First-principles data

greenockite (CdS), -1% biaxial strain in the (10-10) plane | DFT-LDA | volume: 23.5 Å³/atom; vs experiment: unstrained CdS (P63mc): volume 25.12 Å³/atom (diffraction)
Li2TiF6 (space group P42/mnm), -1.5% uniaxial strain along [100] | DFT-LDA | volume: 9.9 Å³/atom; vs experiment: unstrained Li2TiF6 (P42/mnm): volume 10.64 Å³/atom (diffraction)
Cu3Sr2O4Br2 (space group I4/mmm, no. 139), +0.5% uniaxial strain along [001] | SevenNet-l3i5 (machine-learned potential) | volume: 19.2 Å³/atom; vs experiment: unstrained Cu3Sr2O4Br2 (I4/mmm): volume 18.22 Å³/atom (diffraction)
ordered Cd0.125Zn0.875O (space group Amm2, no. 38) | GGA-PBEsol | volume: 12.2 Å³/atom
Pb2HfRuO6 (space group I4mm) | GGA-PBEsol | volume: 13.0 Å³/atom
AgYLiP2 (space group Pmmm, no. 47), +2% uniaxial strain along [010] | PET-MAD-S 1.6 (machine-learned potential) | volume: 17.5 Å³/atom
Mn8Fe5Ni3 (space group P4/mmm) | GGA-PBE | volume: 11.7 Å³/atom
SnPb2Hg (space group Cm, no. 8), at 3 GPa | r²SCAN | volume: 27.0 Å³/atom